AgCuAl2S4 (I-4) by r²SCAN+rVV10 → formation energy per atom -0.92 eV per atom
beta-dialuminum tritelluride by r²SCAN+rVV10 → formation energy per atom -0.52 eV per atom; vs experiment: Al2Te3 (phase not stated): formation enthalpy -319 kJ/mol, or -0.6612 eV/atom
Ti2ScN3 (P4/nmm) by r²SCAN → formation energy per atom -2.00 eV per atom
HfSc3C3 (I4132) by r²SCAN+rVV10 → formation energy per atom -0.75 eV per atom
ZnCd2MgTe4 (I-4) by HSE06+D3 → formation energy per atom -0.60 eV per atom
double perovskite barium zinc tungstate by r²SCAN → formation energy per atom -2.71 eV per atom
HfSc4N5 (I4/mmm) by r²SCAN → formation energy per atom -2.17 eV per atom
Ta2Hf3Si3 (P63/mcm) by r²SCAN → formation energy per atom -0.78 eV per atom
Ni4HfSi2 (P42/mnm) by r²SCAN → formation energy per atom -0.64 eV per atom
ZnCa2As2 (Cmc21) by r²SCAN+rVV10 → formation energy per atom -1.16 eV per atom
spinel Y2CdSe4 (Fd-3m) by r²SCAN+rVV10 → formation energy per atom -1.77 eV per atom
VZn2O4 (Imma) by r²SCAN → formation energy per atom -2.04 eV per atom
elemental magnesium (Pm-3n) by r²SCAN+rVV10 → formation energy per atom 0.05 eV per atom
Al2In12MnMgLiAs16 (Fmm2) by r²SCAN+rVV10 → formation energy per atom -0.40 eV per atom
Zr8Lu3SrN12 (P2/m) by r²SCAN → formation energy per atom -1.90 eV per atom
Hf2Ta4W2N9 (Amm2) by r²SCAN → formation energy per atom -1.20 eV per atom
AlCd2Ti3 (P4mm) by r²SCAN → formation energy per atom -0.11 eV per atom
Si4CS6 (F-43m) by r²SCAN+rVV10 → formation energy per atom -0.52 eV per atom
WB6O12 (R-3) by r²SCAN → formation energy per atom -2.44 eV per atom
B19 MoIr (Pmma) by r²SCAN → formation energy per atom -0.34 eV per atom
RhBi3La2Te9 (P31m) by r²SCAN+rVV10 → formation energy per atom -0.69 eV per atom
Ti7C6 (R-3) by r²SCAN → formation energy per atom -0.99 eV per atom
Hf2MnCdO7 (Cmcm) by r²SCAN → formation energy per atom -2.86 eV per atom
Pd16Se7 (I-43m) by PBEsol → formation energy per atom -0.13 eV per atom
HfScN (R3m) by LDA → formation energy per atom -1.53 eV per atom
CaLaAlSiO6 (F-43m) by r²SCAN → formation energy per atom -3.37 eV per atom
low-temperature orthorhombic NiLa2O4 by r²SCAN+U+rVV10 → formation energy per atom -3.04 eV per atom
CoCsSiO4 (Pna21) by r²SCAN+U → formation energy per atom -2.21 eV per atom
CeTi2O6 (C2/m) by r²SCAN → formation energy per atom -3.45 eV per atom; vs experiment: formation enthalpy -2949 kJ/mol (298 K, oxide melt drop solution calorimetry)
SnSi9 (Imm2) by r²SCAN → formation energy per atom 0.05 eV per atom
Mo2Ti3SiC4 (P63/mmc) by r²SCAN → formation energy per atom -0.68 eV per atom
Tl2Ir3Sc4 (I4/mmm) by r²SCAN → formation energy per atom -0.79 eV per atom